Calculated properties

* TbB2 in P6/mmm: HSE06+D3 volume 12 Å³ per atom [observed: volume = 12.20 Å³/atom (diffraction)]
* skutterudite iridium triarsenide: PBEsol volume 19 Å³ per atom [observed: volume = 18.97 Å³/atom (diffraction)]